crystal, space group, theory, result, lab value
LaFe4Sb12, Im-3, r2SCANh, formation energy from the elements -0.08 eV/atom, -
CsLu₇Se₁₁, No. 64, optB86b-vdW, mean atomic volume 28.1 Å3/atom, "volume = 28.19 Å³/atom (293 K, diffraction)"